Calculations on In3GaAl2Sb6 (Cm) (biaxially strained by -0.8% in the (100) plane) with GGA-PBEsol yield a lattice constant a of 14.91 Å, a lattice constant b of 4.449 Å, a lattice constant c of 12.55 Å, a density of 5.274 g/cm³, a mean distance to the nearest neighbour of 2.692 Å and a shortest distance from Ga to its first shell of neighbours of 2.643 Å. Calculations on ThRh2 (P63/mmc) (at 6 GPa) with r²SCAN yield a lattice constant a of 4.655 Å, a lattice constant c of 5.840 Å, a density of 13.27 g/cm³, a mean distance to the nearest neighbour of 2.765 Å, a shortest distance from Rh to its first shell of neighbours of 2.688 Å and a longest distance from Rh to its first shell of neighbours of 3.059 Å. In experiments on ThRh2 (P63/mmc) at ambient pressure, a = 4.629, c = 5.849 Å (diffraction). With PBE+D3(BJ), we obtain for InGa7Se4S4 (Cm) (-1% uniaxial deformation along [010]) (remark: doubtful) a lattice constant a of 32.41 Å. With GGA-PBEsol, we obtain for ZnGaPS (R3m) (-0.5% biaxial strain in the (0001) plane) a lattice constant a of 3.799 Å, a lattice constant c of 18.79 Å, a density of 4.202 g/cm³, a mean distance to the nearest neighbour of 2.327 Å, a shortest distance from S to its first shell of neighbours of 2.339 Å and a longest distance from S to its first shell of neighbours of 2.349 Å. With GGA-PBE, we obtain for fluorite-type PtSn2 a lattice constant a of 6.543 Å, a density of 10.26 g/cm³ and a mean distance to the nearest neighbour of 2.833 Å. When PtSn2 (Fm-3m) is measured, a = 6.425 Å (fluorite type). Calculations on ZrTiO4 (Pmn21) with GGA-PBE yield a lattice constant a of 3.141 Å, a lattice constant b of 9.540 Å, a lattice constant c of 4.756 Å, a density of 4.732 g/cm³, a mean distance to the nearest neighbour of 2.002 Å and a shortest distance from Ti to its first shell of neighbours of 1.924 Å. As measured, ZrTiO4 (orthorhombic, Pbcn) has a density of 5.15 g/cm³ (theoretical density from unit cell). With GGA-PBE, we obtain for aluminium nitride (AlN) (external pressure of 9 GPa) a lattice constant a of 3.090 Å, a lattice constant c of 4.944 Å, a density of 3.329 g/cm³, a mean distance to the nearest neighbour of 1.877 Å, a shortest distance from Al to its first shell of neighbours of 1.877 Å and a longest distance from Al to its first shell of neighbours of 1.889 Å. Experiment gives AlN (P63mc) at ambient pressure a density of 3.3 g/cm³ (ceramic, 99% purity). Experiment gives AlN (wurtzite, P63mc) at ambient pressure a = 3.11, c = 4.98 Å (298 K, ultrafine powder, X-ray diffraction). With GGA-PBE, we obtain for Sr2TiCrO6 (P4/mmm) (biaxially strained by -2.25% in the (001) plane) a lattice constant a of 3.803 Å, a lattice constant c of 7.941 Å, a density of 5.366 g/cm³, a mean distance to the nearest neighbour of 2.070 Å, a shortest distance from Cr to its first shell of neighbours of 1.901 Å and a longest distance from Cr to its first shell of neighbours of 1.958 Å.